Computed values

At the r2SCAN level, cubic CsClO₄ (F4̄3m) (remark: without LO-TO splitting) shows a top zone-centre optical mode of 1100 cm⁻¹.
According to r2SCAN, RhSn₂ (I4/mcm) has a heat of formation of -0.35 eV atom⁻¹.
At the r²SCAN, for the best-conducting or the mean polarisation level, HfP₂ (Pnma) shows a ħω_p of the lowest plasmon (most conductive polarisation or polarisation average) of 20.38 eV.
At the r2SCAN level, BaSrO₂ (I4₁/amd) shows a volume of 19.2 Å3/atom.
According to r2SCAN, GdY(PO4)2 (I-4m2) has a calculated electronic band gap of 5.19 eV.
At the the Bethe-Salpeter equation (on r²SCAN's bands) level, Ge₂ON₂ (Cmc2₁) shows an E_b^BSE (lowest singlet exciton) of 0.338 eV, a splitting between the lowest singlet and the lowest bright exciton of 0.000 meV, a total oscillator strength of the first bright excitonic transition of 0.30 per nm³, a lowest bright exciton oscillator strength for optimally polarised light of 0.9 per nm³ and a singlet–triplet energy gap ΔE_ST of 88.0 meV.
According to r2SCAN, NbTc (Pm-3m) has a volume of 16.0 Å3/atom.
According to r²SCAN's bands fitted to HSE06's (with spin-orbit coupling), Ba₃Mg₄Cd₂As₆ (P31m) (temperature: 300, bands: hse06, carriers: electrons, doping: 19) has a HSE06 band gap of the underlying bands, including spin–orbit coupling of 1.50 eV.
According to r2SCAN, Cu₈P₄H (Pm3̄m) has a heat of formation of 0.07 eV atom⁻¹.
At the r²SCAN+rVV10 level, ScIrHCl (Cmcm) (remark: the magnetic order is undecided) shows a largest atomic magnetic moment of 0.33 Bohr magnetons, a saturation magnetisation μ_0M_s of 0.17 T, an absolute spin polarisation at the Fermi level of 64 % and a magnetic energy difference ΔE = E_other − E_FM (lowest-energy other order) of 0.0 meV per magnetic atom.
At the r²SCAN+rVV10 level, Na₂ZnBr₄ (Pmn2₁) shows a G of 7.9 GPa and a Young modulus of 20.2 GPa.
At the r²SCAN+rVV10 with independent particles and HSE06's gap, where absorption reaches 1 per μm level, KCu₃Te₂ (C2/m) (remark: 0.45 eV above the gap) shows an absorption onset (α = 1 μm⁻¹) of 1.55 eV.
At the r2SCAN level, LiSr₂CuP₂ (Pmmn) shows an ε_∞ of 8.54, a min. optical phonon freq. (Γ point) of 84 cm⁻¹ and a max. Gamma-point phonon frequency (incl. LO/TO splitting) of 459 cm⁻¹.
At the r²SCAN+rVV10 level, Hf₂NbHS₆ (R3m) shows a heat of formation of -1.44 eV atom⁻¹.
At the r2SCAN level, Tl₂Cu₂HfS₄ (C2/m) shows a heat of formation of -0.89 eV atom⁻¹.
According to a learned potential, at 300 K with vibrations, on a structure that the potential relaxed and DFT didn't, K3Y(BO3)2 (Pnnm) has a V(300 K) from an ML potential including phonons of 14.65 Å3/atom.
According to r²SCAN+rVV10, Ba2PCl (R-3m) has a volume of 34.8 Å3/atom. Experiment gives Ba2PCl (R-3m) a volume of 35.15 Å³/atom (diffraction).
At the PBEsol level, ZnCrF₆ (R3̄) shows a volume of 12.1 Å3/atom.
According to r2SCAN, Eu2MgSi2O7 (P-421m) has a volumetric mass density of 5.00 g cm⁻³, a formation energy ΔE_cp relative to the most competing phases of -17 meV per atom and a cohesive energy per atom of 6.13 eV atom⁻¹.
At the HSE06 level, PbSnO₃ (R3c) shows a calculated min. direct gap of 3.62 eV. In the lab, PbSnO3 (Fd-3m) shows a band gap of 2.8 eV (powder, UV-vis diffuse reflectance).
According to PBE, Pd₂SbI₂ (R3m) has a volume of 28.5 Å3/atom.
According to r2SCAN, antifluorite Rb₂O has a calculated Kane energy at the minimum direct band gap of 3.09 eV.
According to r²SCAN+rVV10, CuSe₂Cl (P2₁/c) has an electron DOS mass of 0.95 m_e, an electron effective mass in the lightest direction of 0.65 m_e, a maximum directional electron effective mass of 1.96 m_e, an energy separation to the next conduction band at the CBM of 0.50 eV, a hole density-of-states effective mass of 3.29 m_e and a hole effective mass in the lightest direction of 0.99 m_e.
According to r²SCAN with independent particles and r²SCAN's gap, at long wavelengths, Ca₄N₂S (Fd3̄m) (gap: own, wavelength: 589, thickness: 500) has a static refractive index in the independent-particle approximation of 2.19 and a zero-frequency birefringence at the independent-particle level of 0.000.